First-principles data

DFT (PBEsol) run on L12 PdCu3 finished: atomic volume = 12.2 Å³/atom [lab value: volume 12.56 Å³/atom (diffraction)]
HSE06 hybrid DFT run on InAlPSb (Pmm2) finished: atomic volume = 27.1 Å³/atom
HSE12+SOC run on La2PdIrIn4 (Amm2, #38) finished: atomic volume = 23.4 Å³/atom
DFT-LDA run on MnCo3 (Pm-3m, #221) finished: atomic volume = 9.8 Å³/atom
MS1 run on ordered AlAs0.8Sb0.2 (I-4m2, #119), -1% uniaxial strain along [001] finished: atomic volume = 24.4 Å³/atom
HSE06 hybrid DFT run on MoS3 (Imma, #74), +1% biaxial strain in the (001) plane finished: atomic volume = 19.1 Å³/atom
SCAN+rVV10 run on ordered In0.5Ga0.25Al0.25P (Pm, #6), -1% uniaxial strain along [010] finished: atomic volume = 22.6 Å³/atom
DFT (PBEsol) run on MgLiCuSnS4 (I-4), +1% biaxial strain in the (001) plane finished: atomic volume = 21.1 Å³/atom
LAK run on ordered Ge0.25Si0.75 (I-42d, #122) finished: atomic volume = 21.2 Å³/atom
r2SCAN meta-GGA run on Mg3BN3 (P63/mmc, #194), +3% uniaxial strain along [1-100] finished: atomic volume = 12.5 Å³/atom [lab value: unstrained Mg3BN3 (P63/mmc): volume 12.46 Å³/atom (diffraction)]
rigid-ion Morse (force field) run on ordered Sr0.25Ca0.75O (Pm-3m, #221), +2% biaxial strain in the (001) plane finished: atomic volume = 15.0 Å³/atom
N12 run on SrCu2Ga (R-3m, #166) finished: atomic volume = 20.5 Å³/atom [lab value: volume 20.96 Å³/atom (diffraction)]
optB88-vdW run on HfPt2Si2 (I4/mmm, #139) finished: atomic volume = 16.4 Å³/atom
PET-OMAD-S+D3(BJ) (machine-learned potential) run on Li2SiS3 (Cmc21, #36), at 4 GPa finished: atomic volume = 17.0 Å³/atom
MACE-MPA-0 (machine-learned potential) run on ordered Cd0.4Zn0.6Te (I-4m2, #119) finished: atomic volume = 32.5 Å³/atom
PET-OMAD-S (machine-learned potential) run on Ru2PtAg (Pmmm, #47) finished: atomic volume = 14.5 Å³/atom
HSE06 hybrid DFT run on RbVOBr2Cl2 (C2, #5) (remark: doubtful: it relaxed to a cell whose proportions differ from the given one's by over 8%) finished: atomic volume = 33.4 Å³/atom
r2SCAN meta-GGA run on InTaO4 (Pnc2, #30) finished: atomic volume = 12.1 Å³/atom [lab value: InTaO4 (P2/c): volume 11.98 Å³/atom (diffraction)]
MACE-MPA-0 (machine-learned potential) run on Cu3Ag3O2 (P1) finished: atomic volume = 13.4 Å³/atom
HISS run on MoIr3 (P63/mmc, #194) finished: atomic volume = 14.0 Å³/atom [lab value: volume 14.29 Å³/atom (diffraction)]
PET-OMat-S (machine-learned potential) run on ZnGePSb (Cc) finished: atomic volume = 24.6 Å³/atom
DFT (PBEsol) run on Ba2BiNbO6 (R-3, #148) finished: atomic volume = 15.5 Å³/atom
DFT-LDA run on Ta2CSi (Pmc21, #26) finished: atomic volume = 13.4 Å³/atom
r2SCAN meta-GGA run on zinc blende HgTe, -1% uniaxial strain along [111] finished: atomic volume = 35.4 Å³/atom [lab value: unstrained HgTe (F-43m): volume 33.70 Å³/atom (diffraction)]
DFT-LDA run on H2As2ZrO6 (P-3, #147) finished: atomic volume = 12.2 Å³/atom
DFT (PBEsol) run on Hf2PbSiO8 (Cmm2, #35) finished: atomic volume = 11.6 Å³/atom
PET-OMat-S (machine-learned potential) run on Eu4PtPd (C2/m, #12) finished: atomic volume = 35.1 Å³/atom
r2SCAN meta-GGA run on Ta3Mo5 (Amm2) finished: atomic volume = 16.4 Å³/atom
r2SCAN meta-GGA run on Sc2GaN3 (P2/m) finished: atomic volume = 10.9 Å³/atom
r²SCAN-L run on Cr4In (P-1, #2) finished: atomic volume = 13.0 Å³/atom
MACE-MPA-0+D3(BJ) (machine-learned potential) run on Mg2Al2S3Te2 (P-3m1, #164), -0.8% biaxial strain in the (0001) plane finished: atomic volume = 23.5 Å³/atom
N12 run on Ba2IrZnN (P4/mmm, #123), -1% uniaxial strain along [110] finished: atomic volume = 24.7 Å³/atom